DFT results

alpha-stannous sulfide, (001) plane strained biaxially by -1.5% / PBEsol on HSE06 bands + spin-orbit coupling / spherically averaged electron mobility μn (300 K): 184.5 cm2/V·s / mean mobility of electrons parallel to the strained plane at room temperature: 181.4 cm2/V·s / electron mobility μe normal to the strain plane at room temperature: 190.8 cm2/V·s / μh (strain-plane average, 300 K): 21.69 cm2/V·s [experiment: SnS (Pnma): electron mobility = 92 cm²/(V s) (single crystal, 1.7e+18 carriers per cm³, 298 K, n-type, S-deficient SnS1-x (Sn:S about 1:0.96)), hole mobility = 90 cm²/(V s) (single crystal, 1e+18 carriers per cm³, 300 K, p-type)]
ScGaAl2N4 (P3m1) / PBEsol on HSE06 bands + spin-orbit coupling / spherically averaged electron mobility μn (300 K): 44.16 cm2/V·s / basal-plane electron mobility at room temperature: 66.16 cm2/V·s / μn (∥ c, T = 300 K): 0.171 cm2/V·s / electron mobility parallel to the applied stress at room temperature: 0.171 cm2/V·s / μn (⊥ stress, avg., 300 K): 66.16 cm2/V·s / directionally averaged hole mobility at room temperature: 21.18 cm2/V·s
InGaN2 (I-42d) / PBEsol on HSE06 bands + spin-orbit coupling / spherically averaged electron mobility μn (300 K): 2211 cm2/V·s / basal-plane electron mobility at room temperature: 2272 cm2/V·s / μn (∥ c, T = 300 K): 2089 cm2/V·s / mean mobility of electrons parallel to the strained plane at room temperature: 2272 cm2/V·s / electron mobility μe normal to the strain plane at room temperature: 2089 cm2/V·s / directionally averaged hole mobility at room temperature: 68.90 cm2/V·s
chalcopyrite ZnSnP2 (I-42d), at 2 GPa / PBEsol on HSE06 bands + spin-orbit coupling / spherically averaged electron mobility μn (300 K): 1885 cm2/V·s / basal-plane electron mobility at room temperature: 1945 cm2/V·s / μn (∥ c, T = 300 K): 1766 cm2/V·s / directionally averaged hole mobility at room temperature: 273.9 cm2/V·s / hole mobility perpendicular to the c axis at room temperature: 280.1 cm2/V·s / μh,c (300 K): 261.4 cm2/V·s [experiment: ZnSnP2 (I-42d) at ambient pressure: hole mobility = 55 cm²/(V s) (295 K); ZnSnP2 (chalcopyrite, I-42d) at ambient pressure: hole mobility = 55 cm²/(V s)]
SnSi3 (Cmcm) / PBEsol on HSE06 bands + spin-orbit coupling / spherically averaged electron mobility μn (300 K): 937.4 cm2/V·s / directionally averaged hole mobility at room temperature: 2377 cm2/V·s
GaBP2 (R3m), (10-10) plane strained biaxially by +1% / PBEsol on HSE06 bands + spin-orbit coupling / spherically averaged electron mobility μn (300 K): 584.9 cm2/V·s / mean mobility of electrons parallel to the strained plane at room temperature: 657.0 cm2/V·s / electron mobility μe normal to the strain plane at room temperature: 440.8 cm2/V·s / directionally averaged hole mobility at room temperature: 638.4 cm2/V·s / μh (strain-plane average, 300 K): 366.2 cm2/V·s
InAlPAs (Pmm2), (010) plane strained biaxially by -3.6% / PBEsol on HSE06 bands + spin-orbit coupling / spherically averaged electron mobility μn (300 K): 288.7 cm2/V·s / mean mobility of electrons parallel to the strained plane at room temperature: 236.1 cm2/V·s / electron mobility μe normal to the strain plane at room temperature: 393.9 cm2/V·s / directionally averaged hole mobility at room temperature: 351.4 cm2/V·s / μh (strain-plane average, 300 K): 490.8 cm2/V·s / hole mobility perpendicular to the strained plane at room temperature: 72.68 cm2/V·s
NaLiSe (F-43m) / PBEsol on HSE06 bands + spin-orbit coupling / spherically averaged electron mobility μn (300 K): 77.01 cm2/V·s
cadmium germanium nitride (I-42d) / PBEsol on HSE06 bands + spin-orbit coupling / spherically averaged electron mobility μn (300 K): 856.2 cm2/V·s / basal-plane electron mobility at room temperature: 879.3 cm2/V·s / μn (∥ c, T = 300 K): 810.1 cm2/V·s / mean mobility of electrons parallel to the strained plane at room temperature: 879.3 cm2/V·s / electron mobility μe normal to the strain plane at room temperature: 810.1 cm2/V·s / directionally averaged hole mobility at room temperature: 27.61 cm2/V·s
zinc-blende CdTe (F-43m) / PBEsol on HSE06 bands + spin-orbit coupling / spherically averaged electron mobility μn (300 K): 1181 cm2/V·s / directionally averaged hole mobility at room temperature: 87.53 cm2/V·s [experiment: electron mobility = 1050 cm²/(V s) (295 K), hole mobility = 100 cm²/(V s) (maximum value)]
t-elemental selenium, (11-20) plane strained biaxially by +0.8% / PBEsol on HSE06 bands + spin-orbit coupling / spherically averaged electron mobility μn (300 K): 321.6 cm2/V·s / mean mobility of electrons parallel to the strained plane at room temperature: 375.5 cm2/V·s / electron mobility μe normal to the strain plane at room temperature: 213.7 cm2/V·s [experiment: unstrained Se (P3121): electron mobility = 2 cm²/(V s) (293 K)]
WMoS4 (P-6m2), (0001) plane strained biaxially by +4.5% / PBEsol on HSE06 bands + spin-orbit coupling / spherically averaged electron mobility μn (300 K): 329.6 cm2/V·s / mean mobility of electrons parallel to the strained plane at room temperature: 494.5 cm2/V·s / electron mobility μe normal to the strain plane at room temperature: 0.003 cm2/V·s / directionally averaged hole mobility at room temperature: 1225 cm2/V·s / μh (strain-plane average, 300 K): 1594 cm2/V·s / hole mobility perpendicular to the strained plane at room temperature: 487.7 cm2/V·s
NaRhSSe (R3m) / PBEsol on HSE06 bands + spin-orbit coupling / spherically averaged electron mobility μn (300 K): 211.9 cm2/V·s / basal-plane electron mobility at room temperature: 249.9 cm2/V·s / μn (∥ c, T = 300 K): 135.8 cm2/V·s
wurtzite aluminium arsenide / PBEsol on HSE06 bands + spin-orbit coupling / spherically averaged electron mobility μn (300 K): 229.3 cm2/V·s / basal-plane electron mobility at room temperature: 195.1 cm2/V·s / μn (∥ c, T = 300 K): 297.8 cm2/V·s / electron mobility parallel to the applied stress at room temperature: 297.8 cm2/V·s / μn (⊥ stress, avg., 300 K): 195.1 cm2/V·s / directionally averaged hole mobility at room temperature: 249.3 cm2/V·s [experiment: AlAs (F-43m): electron mobility = 280 cm²/(V s) (300 K, Hall mobility, highest experimental value); AlAs (zincblende, F-43m): electron mobility = 294 cm²/(V s), electron mobility = 280 cm²/(V s) (300 K), hole mobility = 200 cm²/(V s) (300 K, intrinsic)]
GaAl3N4 (R3m) / PBEsol on HSE06 bands + spin-orbit coupling / spherically averaged electron mobility μn (300 K): 523.5 cm2/V·s / basal-plane electron mobility at room temperature: 521.3 cm2/V·s / μn (∥ c, T = 300 K): 528.0 cm2/V·s / mean mobility of electrons parallel to the strained plane at room temperature: 521.3 cm2/V·s / electron mobility μe normal to the strain plane at room temperature: 528.0 cm2/V·s / directionally averaged hole mobility at room temperature: 29.57 cm2/V·s [experiment: Al0.75Ga0.25N (alloy, P63mc): electron mobility = 21.1 cm²/(V s) (film, 9.5e+18 carriers per cm³, n-type, Si-doped), electron mobility = 26 cm²/(V s) (film, 5.6e+18 carriers per cm³, n-type, Si-doped), electron mobility = 23.3 cm²/(V s) (film, 8.1e+18 carriers per cm³, n-type, Si-doped)]
beta-dimagnesium silicide, [001]–[110] shear strain: +4.5% / PBEsol on HSE06 bands + spin-orbit coupling / spherically averaged electron mobility μn (300 K): 483.1 cm2/V·s / directionally averaged hole mobility at room temperature: 269.9 cm2/V·s [experiment: unstrained Mg2Si (Fm-3m): electron mobility = 400 cm²/(V s) (298 K); unstrained Mg2Si (antifluorite, Fm-3m): hole mobility = 70 cm²/(V s) (298 K)]
GaAlAsSb (Pmm2), -2.4% biaxial strain in the (001) plane / PBEsol on HSE06 bands + spin-orbit coupling / spherically averaged electron mobility μn (300 K): 2173 cm2/V·s / mean mobility of electrons parallel to the strained plane at room temperature: 1914 cm2/V·s / electron mobility μe normal to the strain plane at room temperature: 2690 cm2/V·s / directionally averaged hole mobility at room temperature: 1150 cm2/V·s / μh (strain-plane average, 300 K): 1321 cm2/V·s / hole mobility perpendicular to the strained plane at room temperature: 808.6 cm2/V·s
ScAl3N4 (P3m1), -2% biaxial strain in the (0001) plane / PBEsol on HSE06 bands + spin-orbit coupling / spherically averaged electron mobility μn (300 K): 36.39 cm2/V·s / mean mobility of electrons parallel to the strained plane at room temperature: 54.43 cm2/V·s / electron mobility μe normal to the strain plane at room temperature: 0.306 cm2/V·s / directionally averaged hole mobility at room temperature: 60.68 cm2/V·s / μh (strain-plane average, 300 K): 55.80 cm2/V·s / hole mobility perpendicular to the strained plane at room temperature: 70.44 cm2/V·s
CuPt-ordered InAlP2 (R3m), at 2 GPa / PBEsol on HSE06 bands + spin-orbit coupling / spherically averaged electron mobility μn (300 K): 331.0 cm2/V·s / basal-plane electron mobility at room temperature: 304.5 cm2/V·s / μn (∥ c, T = 300 K): 383.9 cm2/V·s / directionally averaged hole mobility at room temperature: 184.3 cm2/V·s / hole mobility perpendicular to the c axis at room temperature: 243.4 cm2/V·s [experiment: Al0.5In0.5P (alloy, F-43m): electron mobility = 400 cm²/(V s) (1e+17 carriers per cm³, 300 K, n-type, Se-doped)]
cooperite (platinous sulfide), (100) plane strained biaxially by -1.5% / PBEsol on HSE06 bands + spin-orbit coupling / spherically averaged electron mobility μn (300 K): 396.9 cm2/V·s / mean mobility of electrons parallel to the strained plane at room temperature: 432.8 cm2/V·s / electron mobility μe normal to the strain plane at room temperature: 325.0 cm2/V·s
GeSi2 (I4_1/amd), (001) plane strained biaxially by +0.8% / PBEsol on HSE06 bands + spin-orbit coupling / spherically averaged electron mobility μn (300 K): 1388 cm2/V·s / mean mobility of electrons parallel to the strained plane at room temperature: 2021 cm2/V·s / electron mobility μe normal to the strain plane at room temperature: 120.5 cm2/V·s / directionally averaged hole mobility at room temperature: 2385 cm2/V·s / μh (strain-plane average, 300 K): 2279 cm2/V·s / hole mobility perpendicular to the strained plane at room temperature: 2599 cm2/V·s
GaBNP (P3m1), P = 6 GPa / PBEsol on HSE06 bands + spin-orbit coupling / spherically averaged electron mobility μn (300 K): 1095 cm2/V·s / basal-plane electron mobility at room temperature: 947.9 cm2/V·s / μn (∥ c, T = 300 K): 1388 cm2/V·s / directionally averaged hole mobility at room temperature: 233.5 cm2/V·s / hole mobility perpendicular to the c axis at room temperature: 304.8 cm2/V·s / μh,c (300 K): 90.83 cm2/V·s
InGaP2 (P3m1) / PBEsol on HSE06 bands + spin-orbit coupling / spherically averaged electron mobility μn (300 K): 2278 cm2/V·s / basal-plane electron mobility at room temperature: 2504 cm2/V·s / μn (∥ c, T = 300 K): 1826 cm2/V·s / electron mobility parallel to the applied stress at room temperature: 2504 cm2/V·s / μn (⊥ stress, avg., 300 K): 2165 cm2/V·s / directionally averaged hole mobility at room temperature: 176.0 cm2/V·s [experiment: Ga0.5In0.5P (alloy, F-43m): electron mobility = 3000 cm²/(V s) (2e+15 carriers per cm³, 300 K, undoped, n-type), hole mobility = 40 cm²/(V s) (1e+18 carriers per cm³, 300 K, p-type, Zn-doped)]
GaAlN2 (R-3m), +1.5% [0001] uniaxial strain / PBEsol on HSE06 bands + spin-orbit coupling / spherically averaged electron mobility μn (300 K): 526.3 cm2/V·s / electron mobility parallel to the applied stress at room temperature: 505.6 cm2/V·s / μn (⊥ stress, avg., 300 K): 536.6 cm2/V·s [experiment: Al0.5Ga0.5N (alloy, P63mc): electron mobility = 74 cm²/(V s) (film, 4.4e+18 carriers per cm³, n-type, Si-In co-doped)]
AlSbSiSe (P3m1) / PBEsol on HSE06 bands + spin-orbit coupling / spherically averaged electron mobility μn (300 K): 95.61 cm2/V·s / basal-plane electron mobility at room temperature: 83.45 cm2/V·s / μn (∥ c, T = 300 K): 119.9 cm2/V·s / directionally averaged hole mobility at room temperature: 247.3 cm2/V·s / hole mobility perpendicular to the c axis at room temperature: 148.6 cm2/V·s / μh,c (300 K): 444.8 cm2/V·s
Mg3ZnO4 (Cmmm) / PBEsol on HSE06 bands + spin-orbit coupling / spherically averaged electron mobility μn (300 K): 243.6 cm2/V·s
rhombohedral tetraaluminium tricarbide, (10-10) plane strained biaxially by -1% / PBEsol on HSE06 bands + spin-orbit coupling / spherically averaged electron mobility μn (300 K): 242.6 cm2/V·s / mean mobility of electrons parallel to the strained plane at room temperature: 166.8 cm2/V·s / electron mobility μe normal to the strain plane at room temperature: 394.2 cm2/V·s / directionally averaged hole mobility at room temperature: 50.98 cm2/V·s / μh (strain-plane average, 300 K): 67.56 cm2/V·s / hole mobility perpendicular to the strained plane at room temperature: 17.81 cm2/V·s
In3AlN4 (P-43m), +1% biaxial strain in the (001) plane / PBEsol on HSE06 bands + spin-orbit coupling / spherically averaged electron mobility μn (300 K): 1759 cm2/V·s / mean mobility of electrons parallel to the strained plane at room temperature: 1757 cm2/V·s / electron mobility μe normal to the strain plane at room temperature: 1763 cm2/V·s / directionally averaged hole mobility at room temperature: 19.90 cm2/V·s / μh (strain-plane average, 300 K): 19.38 cm2/V·s / hole mobility perpendicular to the strained plane at room temperature: 20.94 cm2/V·s [experiment: In0.75Al0.25N (alloy, P63mc): electron mobility = 2 cm²/(V s) (film, 8e+19 carriers per cm³)]
InGaMgO4 (R3m) / PBEsol on HSE06 bands + spin-orbit coupling / spherically averaged electron mobility μn (300 K): 250.8 cm2/V·s / basal-plane electron mobility at room temperature: 271.4 cm2/V·s / μn (∥ c, T = 300 K): 209.7 cm2/V·s
YSc2InN4 (Pmm2) / PBEsol on HSE06 bands + spin-orbit coupling / spherically averaged electron mobility μn (300 K): 350.2 cm2/V·s / mean mobility of electrons parallel to the strained plane at room temperature: 468.3 cm2/V·s / electron mobility μe normal to the strain plane at room temperature: 114.0 cm2/V·s / directionally averaged hole mobility at room temperature: 121.7 cm2/V·s / μh (strain-plane average, 300 K): 80.40 cm2/V·s / hole mobility perpendicular to the strained plane at room temperature: 204.3 cm2/V·s
lithium aluminum disulfide (P-4m2) / PBEsol on HSE06 bands + spin-orbit coupling / spherically averaged electron mobility μn (300 K): 86.87 cm2/V·s / basal-plane electron mobility at room temperature: 83.88 cm2/V·s / μn (∥ c, T = 300 K): 92.87 cm2/V·s
2H-stannic sulfide (P-3m1), [11-20]–[1-100] shear strain: +3% / PBEsol on HSE06 bands + spin-orbit coupling / spherically averaged electron mobility μn (300 K): 74.15 cm2/V·s [experiment: SnS2 (P-3m1): electron mobility = 46 cm²/(V s) (single crystal, 298 K, n-type, vapor transport, annealed 500 C in <1 atm sulfur)]